| crystal | symmetry | system | measured | functional | calculated smallest valence-to-conduction band gap at the same k-point [eV] |
|---|---|---|---|---|---|
| Al2 As2 In1 Sb1 | #44 | - | - | GW (G0W0@PBEsol) | 1.178 |
| Mo1 S2 Se2 W1 | #156 | external pressure of 1.5 GPa | Mo1 S2 Se2 W1 (alloy, P63/mmc): optical gap = 1.74 eV (nanostructure, UV-Vis absorbance) | PBE0@PBE | 2.561 |
| GaAl7N8 | Pm | - | - | PBE | 3.686 |
| lanthanum lutetium aluminum oxide LaLuAl$_{2}$O$_{6}$ | #121 | - | - | r2SCAN0+D4 | 6.466 |
| gallium telluride Ga$_{7}$Te$_{10}$ | #155 | uniaxial strain ∥ [1$\bar{1}$00]: -2.4% | - | PBEsol | 0.777 |
| ordered W$_{0.25}$Mo$_{0.75}$Se$_{2}$ | #187 | cell parameters taken from WMo$_{3}$S$_{8}$ | - | PBE | 1.254 |
| indium gallium aluminum oxide InGa$_{2}$AlO$_{6}$ | #146 | -4.5% (0001) biaxial strain | - | GW (G0W0@PBE) | 5.038 |
| Ba2BiTaS6 | Fm-3m | at 8 GPa | - | HSE06@PBE | 1.704 |
| CdZnTe2 | R3m | -2.25% biaxial strain in the (0001) plane, other dimensions held | - | LDA | 0.791 |
| cubic HfO$_{2}$ | - | - | HfO2 (phase not stated): smallest direct gap = 5.9 eV | GW (G0W0@PBE) | 5.082 |
| SnSi7C8 | P3m1 | - | - | HSE06@PBE | 3.446 |
| tungsten sulfide WS$_{2}$ | - | atomically thin sheet, +0.5% in-plane uniaxial strain perpendicular to the shortest lattice vector | - | PBE | 1.922 |
| α-HgS | - | (10$\bar{1}$0) biaxial strain, ε$_{∥}$ = -2.25%, ε$_{⊥}$ = 0 | unstrained HgS (red, P3121): band gap = 2.07 eV | GW (G0W0@PBE) | 1.778 |
| ordered WS$_{0.75}$Se$_{1.25}$ | #8 | uniaxial strain ∥ [010]: +3% | - | PBE0@PBE | 2.462 |
| Ge1 I2 P1 Y1 | #187 | external pressure of 6 GPa | - | LDA | 0.336 |
| MgSnSSe | R3m | on the lattice of MgPbSSe | - | PBEsol | 0.613 |
| Ba6 Bi1 Na2 O12 Sb1 | #148 | - | - | PBE0@PBE | 4.782 |
| gamma-Sn$_{3}$N$_{4}$ | - | - | band gap = 1.6 eV (powder, soft X-ray absorption and emission spectroscopy) | PBE | 0.507 |
| ordered Mg$_{0.25}$Zn$_{0.75}$Se | #156 | cell parameters taken from MgZn$_{3}$S$_{4}$ | - | HSE06@PBE | 3.023 |
| LuIn2GaO6 | P-6m2 | on the lattice of ScIn2GaO6 | - | HSE06 | 3.483 |
| hexagonal diamond Si | - | - | Si (Fd-3m): smallest direct gap = 3.4 eV (300 K) | PW91 | 1.010 |
| Ge2 Si1 | #156 | - | - | r2SCAN | 0.857 |
| LiCaInF6 | P-31c | - | - | PBE0@PBE | 8.568 |
| Ba4 O12 Sn2 Ti1 Zr1 | #139 | - | - | PBEsol | 2.141 |